Task: estimate the r²SCAN result for WSe3 [Imma].
Answer: volume 23 Å³ per atom

Q: What does GGA-PBEsol give for YAlAs2 (yttrium aluminum arsenide) [P3m1]?
A: The static dielectric constant is 13.

Q: What does GGA-PBEsol give for H2RbSi [C2] ((100)-plane biaxial strain: +2%)?
A: The lowest optical phonon at the zone centre (negative if imaginary) is 54.56 cm⁻¹, the mean electronic relative permittivity is 3.509 and the long-wavelength refractive index (mean over directions) is 1.873.

Task: estimate the r²SCAN result for K3LiO2Rb2Te [Pmm2] (remark: without LO-TO splitting).
Answer: highest zone-center phonon 797 cm⁻¹

Task: estimate the r²SCAN result for Cr3Ge [Pm-3n] (-4.5% biaxial strain in the (111) plane, other dimensions held).
Answer: density of states within about 0.2 eV of the Fermi level 0.655 states/eV per atom, energy relative to the unstrained cell 99.55 meV/atom and mean in-plane stress, positive in tension -33.71 GPa

Task: estimate the DD-r2SCANH result for CoIr3Sb4Se4 [R3].
Answer: computed smallest direct gap 1.704 eV

Task: estimate the mBEEF result for Zr2HfN [Immm].
Answer: density of states within about 0.2 eV of the Fermi level 0.528 states/eV per atom and mean Fermi velocity 3.894 10⁵ m/s

Q: What does rVV10 give for MoNbSSe3 [P3m1]?
A: The volume is 21 Å³ per atom.

Task: estimate the SG4 result for Cu6In2N (copper indium nitride) [Fm-3m].
Answer: volume 13 Å³ per atom

Task: estimate the HSE06+D3(BJ) result for HSTl [P-1].
Answer: volume 22 Å³ per atom

Task: estimate the GGA-PBEsol result for AlB2-type ScB2 [P6/mmm] (+1.6% biaxial strain in the (0001) plane, other dimensions held).
Answer: density of states within about 0.2 eV of the Fermi level 0.307 states/eV per atom, mean Fermi velocity 6.024 10⁵ m/s, energy relative to the unstrained cell 8.449 meV/atom and mean in-plane stress, positive in tension 8.484 GPa

Q: What does GGA-PBEsol give for Ge2PTi3Zr3 [P-62m]?
A: The density of states within about 0.2 eV of the Fermi level is 0.363 states/eV per atom, the shear modulus (Hill average) is 92.43 GPa, the Young's modulus (Hill average) is 230.0 GPa, the elastic constant C11 is 272.9 GPa, the elastic constant C12 is 80.41 GPa and the elastic constant C13 is 106.9 GPa.

Q: What does HSE give for ClCsF6 [R-3] ((0001)-plane biaxial strain: -0.8%)?
A: The computed smallest direct gap is 4.584 eV.

Task: estimate the MS1 result for Mg3ZnO4 (magnesium zinc oxide) [Cmmm] ((001)-plane biaxial strain: +2.4%).
Answer: volume 10 Å³ per atom

Q: What does TPSSh give for CaV2O6 [C2/m] (-0.5% uniaxial strain along [001])?
A: The computed smallest direct gap is 3.916 eV.

Task: estimate the MGGAC result for LiInS2 [P3m1].
Answer: hole mass (harmonic mean over directions) 0.722 m_e

Q: What does SevenNet-l3i5 (machine-learned potential) give for intermetallic MoCu2Au2 [P-3m1]?
A: The shear modulus (Hill average) is 24.47 GPa, the Young's modulus (Hill average) is 70.06 GPa, the elastic constant C11 is 274.5 GPa, the elastic constant C12 is 179.3 GPa, the elastic constant C13 is 112.7 GPa and the elastic constant C33 is 211.3 GPa.

Task: estimate the PET-OMat-S (machine-learned potential) result for YInSc2Te2 [P4mm].
Answer: volume 27 Å³ per atom

Task: estimate the rev-vdW-DF2 result for NbSe2Te2W [P3m1].
Answer: formation energy -0.4 eV per atom

Task: estimate the WC result for RbHgAlF6 [P312].
Answer: computed band gap 3.3 eV

Task: estimate the r²SCAN result for Sr2ThLi2Te5 (strontium thorium lithium telluride) [C2/m].
Answer: static dielectric constant 15

Task: estimate the GGA-PBEsol result for KRb2InCl6 [R-3].
Answer: shear modulus (Hill average) 3.74 GPa, Young's modulus (Hill average) 10.41 GPa, elastic constant C11 28.16 GPa, elastic constant C12 15.59 GPa and elastic constant C13 10.24 GPa

Q: What does rVV10 give for MgCd4Se3Te2 [R3m] (remark: doubtful: it includes the strain energy of another functional's geometry)?
A: The formation energy is -0.6 eV per atom.

Q: What does AM05 give for NaSrRhF6 (sodium strontium rhodium fluoride) [P312] (remark: doubtful)?
A: The electron effective mass is 4.57 electron masses.

Task: estimate the MACE-MPA-0 (machine-learned potential) result for AsBaCaLi2Sb [C2/m].
Answer: shear modulus (Hill average) 25.64 GPa, Young's modulus (Hill average) 62.43 GPa, highest zone-centre vibration of the computed cell 366.5 cm⁻¹, energy of mixing from Li2BaCaAs2 and Li2BaCaSb2 in the P-3m1 structure 15.17 meV/atom, Poisson's ratio (Hill average) 0.217 and longitudinal speed of sound in a polycrystal 4.132 km/s

Q: What does HISS give for intermetallic MgPd5 [Cmmm]?
A: The lowest optical phonon at the zone centre (negative if imaginary) is 111.0 cm⁻¹.

Task: estimate the GGA-PBEsol result for AlAs4GaIn4P2 [Cm] (under biaxial strain of +1.5% in the (001) plane, other dimensions fixed) (remark: without LO-TO splitting).
Answer: highest zone-center phonon 335 cm⁻¹

Task: estimate the r²SCAN result for Mg2HgZnS4 (magnesium mercury zinc sulfide) [R3m].
Answer: volume 23 Å³ per atom

Q: What does LMBJ give for TiSiO4 (titanium orthosilicate) [I41/a]?
A: The computed smallest direct gap is 3.563 eV.

Task: estimate the rigid-ion Morse (force field) result for BaSrAl4O8 [P1].
Answer: volume 14 Å³ per atom

In experiments on BaAl2O4 (P6322), the volume is 14.82 Å³/atom (diffraction).
Task: estimate the GGA-PBEsol result for high-temperature hexagonal barium aluminum oxide.
Answer: volume 15 Å³ per atom

Task: estimate the HSE result for intermetallic MoRuNi2 [I4/mmm].
Answer: formation energy 0.1 eV per atom